Computed values

## trigonal Lu2Bi2AsCl in P3m1
r²SCAN+rVV10 results
ΔEf: -0.75 eV atom⁻¹

## trigonal MgCd2ZnO4 (magnesium cadmium zinc oxide) in P3m1
SCAN results
remark: doubtful: it includes the strain energy of another functional's geometry
ΔEf: -1.69 eV atom⁻¹

## SnGe2O6 in C222
r2SCAN results
remark: doubtful: it includes the strain energy of another functional's geometry
ΔEf: -1.60 eV atom⁻¹

## rutile niobium dioxide
PBEsol results
remark: doubtful: it includes the strain energy of another functional's geometry
ΔEf: -2.61 eV atom⁻¹
experiment: formation enthalpy -797 kJ/mol (rutile type)

## PbTiS3 in R3m
SevenNet-l3i5 (machine-learned potential) results
remark: doubtful: it includes the strain energy of another functional's geometry
ΔEf: -0.82 eV atom⁻¹

## cubic potassium niobium oxide
RPBE results
remark: doubtful: it includes the strain energy of another functional's geometry
ΔEf: -2.34 eV atom⁻¹
experiment: KNbO3 (orthorhombic perovskite, Amm2): formation enthalpy -1336 kJ/mol, or -2.769 eV/atom (powder, 298 K, oxide melt solution calorimetry with thermochemical cycle)

## tetragonal GaBi (gallium bismuthide) in P4/nmm
PBEsol results
ΔEf: 0.03 eV atom⁻¹

## monoclinic Ta4Ru2N3 (tantalum ruthenium nitride) in C2/m
LDA results
remark: doubtful: it includes the strain energy of another functional's geometry
ΔEf: -0.82 eV atom⁻¹

## rocksalt molybdenum mononitride
PBE results
ΔEf: -0.04 eV atom⁻¹
experiment: MoN (phase not stated): formation enthalpy -17 kcal/mol

## trigonal TiSi4C5 in P3m1
SCAN results
remark: doubtful: it includes the strain energy of another functional's geometry
ΔEf: -0.27 eV atom⁻¹

## rhombohedral Al6PAs4Sb in R3
PET-OMAD-S (machine-learned potential) results
ΔEf: -0.38 eV atom⁻¹

## trigonal Y2PTe2O in P-3m1
PBE results
ΔEf: -1.04 eV atom⁻¹

## rhombohedral B2Al2Sb3As in R3m
PBE results
ΔEf: 0.31 eV atom⁻¹

## triclinic ZrTi2GeO8 in P-1
r²SCAN+rVV10 results
remark: doubtful: it includes the strain energy of another functional's geometry
ΔEf: -3.07 eV atom⁻¹

## HfTi3Si4 in Pmma
MACE-MPA-0 (machine-learned potential) results
remark: doubtful: it relaxed to a cell whose proportions differ from the given one's by over 8%
ΔEf: -0.51 eV atom⁻¹

## monoclinic MgZrTa2O8 (magnesium zirconium tantalum oxide) in P2
MACE-MPA-0 (machine-learned potential) results
ΔEf: -3.16 eV atom⁻¹

## MgZnIn4O8 in F-43m
MACE-MPA-0 (machine-learned potential) results
ΔEf: -1.85 eV atom⁻¹

## BaTaO3 in Pm-3m
SCAN results
remark: doubtful: it includes the strain energy of another functional's geometry
ΔEf: -3.13 eV atom⁻¹

## AgCu2Al in P-6m2
r2SCAN results
remark: doubtful: it includes the strain energy of another functional's geometry
ΔEf: -0.03 eV atom⁻¹

## tetragonal PbTi2HfS6 (lead titanium hafnium sulfide) in P4/mmm
SevenNet-0 (machine-learned potential) results
remark: doubtful: it relaxed to a cell whose proportions differ from the given one's by over 8%
ΔEf: -0.86 eV atom⁻¹

## monoclinic ordered W0.25Mo0.75N in C2/m
PBE results
ΔEf: -0.34 eV atom⁻¹

## beta-antimony(III) telluride
MACE-MPA-0 (machine-learned potential) results
remark: doubtful: it includes the strain energy of another functional's geometry
ΔEf: -0.08 eV atom⁻¹
experiment: Sb2Te3 (rhombohedral, R-3m): formation enthalpy -56.5 kJ/mol (298 K)

## monoclinic ZrSn2S3Se3 in Cm
LDA results
remark: doubtful: it includes the strain energy of another functional's geometry
ΔEf: -0.73 eV atom⁻¹

## trigonal ordered WS1.25Se0.75 in P3m1
PET-MAD-S 1.6 (machine-learned potential) results
remark: doubtful: it includes the strain energy of another functional's geometry
ΔEf: -0.80 eV atom⁻¹

## rhombohedral InAlO3 (indium aluminum oxide) in R3m
r2SCAN results
remark: doubtful: it includes the strain energy of another functional's geometry
ΔEf: -2.13 eV atom⁻¹

## rhombohedral WTi4C5 (tungsten titanium carbide) in R-3m
PBEsol results
ΔEf: -0.76 eV atom⁻¹

## rutile germania
MACE-MPA-0 (machine-learned potential) results
ΔEf: -1.78 eV atom⁻¹
experiment: formation enthalpy -580.1 kJ/mol (298.15 K)

## cubic ordered Sn0.125Si0.375Ge0.5 in P-43m
revTPSS results
ΔEf: 0.07 eV atom⁻¹

## Zr2Al3C4 in P63/mmc
r2SCAN results
ΔEf: -0.67 eV atom⁻¹

## cubic Ag2AuSn intermetallic in Fm-3m
LDA results
remark: doubtful: it includes the strain energy of another functional's geometry
ΔEf: 0.07 eV atom⁻¹

## trigonal Ge3C in P3m1
PBE results
ΔEf: 0.54 eV atom⁻¹

## cubic HfSe2 (hafnium diselenide) in Pa-3
PBE+D3(BJ) results
ΔEf: -1.04 eV atom⁻¹